Calculated properties

With TASK, we obtain for a free-standing 2D crystal of PbAt$_2$ (bilayer, 0° twist, At atop Pb) an electron affinity (EA) of 2.95 eV.
Calculations on monoclinic Hg$_2$ZnCdS$_4$ (Cm) (1/1 superlattice) with GGA-PBEsol yield a ΔH$_f$ of -0.43 eV/atom.
Measurements on BaPbO3 (C2/m) find a volume of 15.47 Å³/atom (diffraction). Calculations on cubic BaPbO3 (Pm-3m) with GGA-PBEsol yield an atomic volume of 15.7 A^3/atom.
With HSE12s, we obtain for tetragonal CaIrPtSi$_2$ (P4/nmm) a N(E) within ~0.4 eV of E$_F$ of 0.295 states/eV per atom.
With TPSS, we obtain for rock salt cadmium telluride (Fm-3m) a N(E) within ~0.4 eV of E$_F$ of 0.446 states/eV per atom.
Calculations on monoclinic AuIn$_2$Sn$_2$Sb (P2/m) (1/1 superlattice) with r²SCAN yield a ΔH$_f$ of -0.02 eV/atom.
With GGA-PBEsol, we obtain for orthorhombic LaSc$_3$As$_2$P$_2$ (Cmmm) (1/1 superlattice) a N(E) within ~0.4 eV of E$_F$ of 0.168 states/eV per atom.
With GFN1-xTB (tight binding), we obtain for wurtzite germanium carbide (P6$_3$mc) a Hill shear modulus of 109.2 GPa, a Young's modulus E in the Hill approximation of 266.8 GPa, an elastic stiffness constant C$_{11}$ of 317.4 GPa, an elastic stiffness constant C$_{12}$ of 93.35 GPa, an elastic stiffness constant C$_{13}$ of 61.89 GPa and an elastic stiffness constant C$_{33}$ of 370.9 GPa.
Calculations on trigonal Hf$_2$C (P-3m1) with GGA-PBEsol yield a theoretical bandgap energy of 0.00 eV.
Calculations on orthorhombic ordered Al$_{0.5}$Ga$_{0.5}$ (Amm2) (3/3 superlattice) with SOGGA (remark: doubtful: it relaxed to a cell whose proportions differ from the given one's by over 8%) yield an atomic volume of 17.2 A^3/atom.
Calculations on TaNb5 (P-3m1) with SOGGA yield an atomic volume of 17.4 A^3/atom.
Calculations on tetragonal Dy$_2$VAsO$_8$ (I-4m2) (1/1 superlattice) with GGA-PBEsol yield a density ρ of 6.057 g/cm3, an average nearest-neighbour interatomic distance of 1.809 angstrom, an a-axis lattice constant of 7.109 angstrom, a cell parameter along the c axis of 6.280 angstrom, a mean separation ⟨d⟩ between vanadium and its 4 closest neighbors of 1.712 angstrom and a mean separation ⟨d⟩ between arsenic and its 4 closest neighbors of 1.709 angstrom.
Calculations on NaInAs (C2/m) with r²SCAN yield a m$_e$* of 0.12 m₀.
With HSE12, we obtain for cubic HfAuIn (F-43m) a m$_e$* of 0.31 m₀.
Measurements on AgInTe2 (I-42d) find a volume of 33.02 Å³/atom (diffraction). Calculations on AgInTe2 (Pmn21) with r²SCAN yield an atomic volume of 34.4 A^3/atom.
Calculations on monoclinic Ti$_6$InSn (P2$_1$/m) (2/2 superlattice) with MACE-MPA-0 (machine-learned potential) yield a Hill shear modulus of 31.41 GPa, a Young's modulus E in the Hill approximation of 86.68 GPa, a ν$_{VRH}$ of 0.380, an aggregate compressional wave velocity V$_P$ of 5.206 km/s, a S-wave velocity of the polycrystalline material of 2.291 km/s and a Debye temperature derived from elastic moduli of 293.4 K.